Computed values

compound & space group & system & functional & remark & result & lab value \\
\hline
ordered K2PbPBr0.5Cl0.5 & Immm, no. 71 & - & PBE+D3 & doubtful: the k-mesh, or the interpolation on it, may be too coarse & volume 34.8 Å³ per atom & - \\
cesium hexafluoroantimonate & R-3, no. 148 & - & PET-OMAD-S (machine-learned potential) & - & volume 18.9 Å³ per atom & volume = 18.62 Å³/atom (diffraction) \\
AgAu3 & C2/m, no. 12 & neutral interstitial H atom, supercell size: 36 atoms, chemical potential limit: Au-rich & PBEsol & - & defect formation energy 0.69 eV & - \\
defect chalcopyrite CdGa2Se4 & I-4 & Au substituting for Cd, 1 in 5 & PBEsol & - & lattice constant a 5.747 Å; lattice constant c 10.69 Å; mean distance from the doped site to its 4 nearest neighbours 2.561 Å; change in volume per atom -0.471 % & - \\